Calculated properties

formula  space group  system  theory  remark  result  expt.
tetragonal MgRu₂Ge₂  I4/mmm  Pb_Mg, 1-in-5 replacement  HSEsol  -  N(E) within ~0.4 eV of E_F 0.257 states/eV per atom  -
cubic ZrRu₂Sn  Fm3̄m  V_Sn (q = 0), supercell size: 32 atoms, reference: pure elements  vdW-DF3-opt2  doubtful: it includes the strain energy of another functional's geometry  energy of formation 5.16 eV  -
CaCoGa4  P21/m  Al substituting for Co, 1 in 4  GGA-PBEsol  -  energy of substitution 0.72 eV  -
Co3Si  P63/mmc  Ru substituting for Co, 1 in 18  HSE  -  N(E) within ~0.4 eV of E_F 0.473 states/eV per atom  -
PtSiS  -  (100) film, about 9 Å thick  GGA-PBEsol  -  ionization potential (IP) 4.94 eV  -
hexagonal Au₂Sb  P6₃/mmc  (112̄0) surface plane, 10.4 Å slab  HSE  doubtful: it includes the strain energy of another functional's geometry  surface energy σ 0.74 J m-2  -
monoclinic IrRhP₄  Pc  -  LDA  doubtful  harmonic mean of the directional hole effective masses 0.324 mₑ  -
orthorhombic SrAu₂SnS₄  I222  (010) surface plane, 11.4 Å slab  PET-OMat-S (machine-learned potential)  -  surface energy σ 0.30 J m-2  -
tetragonal In₃SbSe₂  I4/mmm  In_Sb (q = 0), supercell size: 30 atoms, reference: pure elements  MS-PBEl  doubtful: it includes the strain energy of another functional's geometry  energy of formation 0.37 eV  -
tetragonal ErBi₂O₄I  P4/mmm  -  HSE  -  calculated maximum bandgap in the neighbourhood of the Fermi energy 2.422 eV; calculated E_LUMO − E_HOMO 2.422 eV; highest spin moment of any atom 2.971 μB  -
orthorhombic Cs₂As₂P  Fmmm  -  rSCAN  doubtful: it includes the strain energy of another functional's geometry  mixing enthalpy with respect to Fmmm Cs₂As₃ and Fmmm Cs₂P₃ 19.78 meV per atom  -
trigonal Hf₃Ni₄Si₂  P31m  -  SCAN  -  N(E) within ~0.4 eV of E_F 0.703 states/eV per atom  -
monoclinic PbSnSSe  Cm  (010) surface plane, 6.3 Å slab  HSE  -  calculated bandgap 1.10 eV  -
Mg3Au2In  Pmc21  (110) surface, 7.9 Å film  GGA-PBEsol  -  WF 3.96 eV  -
Ti2NiAl  P4/mmm  neutral H interstitial, 32-atom cell  mBEEF  -  N(E) within ~0.4 eV of E_F 0.976 states/eV per atom  -
triclinic K₂H₂SeS  P1  -  r²SCAN  -  calculated bandgap 3.25 eV  -
MgCd3Te4  Amm2  S substituting for Te (next to 2 Cd and 2 Mg), 1 in 16  HSE  doubtful: it includes the strain energy of another functional's geometry  energy of substitution -0.38 eV  -
monoclinic In₂GaP₂As  Pm  -  LDA  -  calculated maximum bandgap in the neighbourhood of the Fermi energy 0.232 eV; calculated E_LUMO − E_HOMO 0.232 eV  -
tetragonal Ta₃Mo  I4/mmm  V_Ta (q = 0) (site 3 of 3), 32-atom simulation cell, Mo-rich chemical potentials  TM  doubtful: it includes the strain energy of another functional's geometry  energy of formation 3.09 eV  -
orthorhombic HgZnS₂  Pmc2₁  -  HSEsol  -  calculated bandgap 1.50 eV  -
trigonal TlMnAsI₆  P312  (112̄0) surface plane, 11.0 Å slab  PBEsol+DMFT  -  largest paramagnetic-state d-shell local moment at long times 4.841 μB; max. d-shell μ_inst 4.857 μB  -
triclinic B₂TeSeS₂  P1̄  -  r²SCAN  doubtful: it includes the strain energy of another functional's geometry  mixing enthalpy with respect to P1̄ BSeS and P1̄ BTeS -0.889 meV per atom  -
tetragonal Ti₃FeRh₂  P4/mmm  (110) surface plane, 4.1 Å slab  LDA  doubtful  N(E) within ~0.2 eV of E_F 0.832 states/eV per atom  -
Y6LaSbO12  R-3  -  PBE0-1/3  -  calculated bandgap 4.71 eV  -
Sb6SSe3Te5  P1  -  HSEsol  -  calculated maximum bandgap in the neighbourhood of the Fermi energy 0.433 eV; calculated E_LUMO − E_HOMO 0.433 eV  -
monoclinic La₂Cr₂C₃  C2/m  Mo_Cr, 1-in-8 replacement  vdW-DF-cx  -  N(E) within ~0.4 eV of E_F 0.684 states/eV per atom  -
Sn5BiSe6  C2/m  (010) surface, 6.2 Å film  vdW-DF-C09  doubtful  WF 4.16 eV  -
Sc4PdNi2Zn  R-3m  Ti substituting for Sc (next to 4 Ni, 1 Pd and 3 Zn), 1 in 16  r²SCAN  -  N(E) within ~0.4 eV of E_F 0.700 states/eV per atom  -
HgZn3STe3  P3m1  neutral Te vacancy (next to 3 Hg and 1 Zn), 32-atom cell  r2SCAN0  -  calculated maximum bandgap in the neighbourhood of the Fermi energy 1.307 eV; calculated E_LUMO − E_HOMO 1.307 eV  -
ScCuSe2  C2/m  (001) surface, 11.7 Å film  r²SCAN  -  ionization potential (IP) 4.83 eV  -
tetragonal CaNi₄Si₂  P4₂/mnm  (001) surface plane, 5.4 Å slab  r²SCAN  -  calculated bandgap 0.00 eV  -
orthorhombic MgZn₂O₃  Pmn2₁  Zn_Mg (q = 0), simulation box of 48 atoms  M08-SO  -  calculated maximum bandgap in the neighbourhood of the Fermi energy 5.325 eV; calculated E_LUMO − E_HOMO 5.325 eV  MgZn2O3 (alloy, P63mc): band gap 3.99 eV (film, optical transmission)